Calculated properties

Formula, Space group, Case, Method, Remark, ω_max(Γ) [cm^-1], measured
BaSrTi2O6, P4/mmm, +0.75% uniaxial strain along [001], PET-OMAD-S (machine-learned potential), without LO-TO splitting, 678, -
cubic BP, -, -, PBEsol, without LO-TO splitting, 810, "highest zone-centre phonon = 794 cm⁻¹ (zinc blende, 300 K, Raman scattering)"